Calculated properties

Compound; Symmetry; Case; Method; Remark; Result; expt.
Ta5Ga3; I4/mcm; -; r²SCAN; -; calculated energy band gap 0.00 eV; -
NiV₆Sb; Pm-3, no. 200; -; r²SCAN; -; "calculated density 7.31 g/cc; E_hull (compound itself excluded from the hull) 99 meV/atom; cohesive energy 4.53 eV/atom; electronic density of states at the Fermi level N(E_F) 0.81 per eV per atom"; -
LiLaGe2; Pnma; -; GGA-PBE; -; atomic volume 21.8 Å3/atom; volume = 21.35 Å³/atom (200 K, diffraction)
NbHf₂O₆Br; Pm, no. 6; -; r2SCAN+rVV10; -; atomic volume 15.4 Å3/atom; -
SnOsU; F-43m, no. 216; -; GGA-PBE; -; magnetic moment per atom 0.64 μB per atom; -
MgNi3Co2O8; R-3m; -; r²SCAN; -; "calculated density 5.47 g/cc; cohesive energy 4.88 eV/atom; electronic density of states at the Fermi level N(E_F) 0.193 per eV per atom"; -
NiSb2Si2O10; P-1; -; r2SCAN+U; the magnetic order is undecided; "max. atomic moment 1.71 μ_B; magnetisation μ_0M 0.00 T; E(lowest non-FM order) − E(FM) 0.0 meV per magnetic atom"; -
EuNb2VN4; P-3m1; -; r²SCAN; -; formation energy per atom -1.26 eV/atom; -
LaFe3CoB4; Pc; -; r²SCAN; -; "calculated density 6.94 g/cc; E_hull (compound itself excluded from the hull) 117 meV/atom; cohesive energy 5.55 eV/atom; electronic density of states at the Fermi level N(E_F) 0.47 per eV per atom"; -
antifluorite copper(I) sulfide; -; -; r²SCAN; -; atomic volume 14.1 Å3/atom; Cu2S (P43212): volume = 15.02 Å³/atom (diffraction)
RbMn2SbS; I4mm; -; r2SCAN+rVV10; -; "max. atomic moment 3.93 μ_B; magnetisation μ_0M 0.00 T; E(lowest non-FM order) − E(FM) -404 meV per magnetic atom"; -
BaNaAs; Pnma, no. 62; -; r²SCAN; -; ion-clamped dielectric constant 7.84; -
ScAgCs₂F₆; Fm-3m, no. 225; -; PBE0; -; formation energy per atom -3.11 eV/atom; -
LaAc3Fe4O12; C2/m; -; r2SCAN+U; -; atomic volume 12.6 Å3/atom; -
L12 Pt₃Fe; Pm-3m, no. 221; -; r²SCAN; -; atomic volume 14.6 Å3/atom; volume = 14.42 Å³/atom (diffraction)
ordered AuBr₀.₂₅Cl₀.₇₅; Pmm2, no. 25; compare: mixture; GGA-PBEsol; -; "PBEsol equilibrium volume 27.28 Å3/atom; E_f (PBEsol) -0.153 eV/atom"; -
AlCo₂FeMn₄; P4/nmm, no. 129; -; r²SCAN; -; formation energy per atom -0.20 eV/atom; -
ZrCsBr₃; P-6m2, no. 187; -; r2SCAN+rVV10; -; atomic volume 32.4 Å3/atom; -
Cd₂NaF₅; C2/c, no. 15; -; r²SCAN; -; atomic volume 14.2 Å3/atom; -
Ag2EuF6; P321; -; r²SCAN; -; electronic density of states at the Fermi level N(E_F) 0.61 per eV per atom; -
VFe2B2; Pmma; -; r²SCAN; -; "calculated density 6.59 g/cc; E_hull (compound itself excluded from the hull) 35 meV/atom; cohesive energy 5.75 eV/atom; electronic density of states at the Fermi level N(E_F) 0.34 per eV per atom"; -
Ga(IO3)3; P63; -; r2SCAN+rVV10; -; "calculated density 5.49 g/cc; E_hull (compound itself excluded from the hull) 38 meV/atom; cohesive energy 3.19 eV/atom"; -
Na₃VO₄ (sodium orthovanadate); Pmn2₁, no. 31; -; r²SCAN; -; magnetic moment per atom 0.00 μB per atom; -
Cd(NH3)I2; R3m; -; optB86b-vdW; -; magnetic moment per atom 0.00 μB per atom; -
AsHBr2; P21; -; r2SCAN+D4; -; atomic volume 24.5 Å3/atom; -
Cs2CuCrF6; Fm-3m; -; r2SCAN+U; -; formation energy per atom -2.69 eV/atom; -
AlCoSb₂Se₆; Pmc2₁, no. 26; -; HSE; -; calculated smallest direct gap 1.25 eV; -
alpha-calcium pentafluoroaluminate; -; -; r²SCAN; -; formation energy per atom -4.03 eV/atom; -
ZnRu₂Nb; P4/mmm, no. 123; -; r²SCAN; -; "calculated density 10.29 g/cc; E_hull (compound itself excluded from the hull) -32 meV/atom; cohesive energy 5.45 eV/atom; electronic density of states at the Fermi level N(E_F) 0.42 per eV per atom"; -
LiSrAlF₆ (LiSAF); P-31c, no. 163; -; GGA-PBE; -; formation energy per atom -3.57 eV/atom; -
Hg₃Te₂At₂; I2₁2₁2₁, no. 24; -; r2SCAN+rVV10; -; formation energy per atom -0.21 eV/atom; -
BaZnO2; C2/c; no spin; r2SCAN+U; -; calculated energy band gap 2.58 eV; -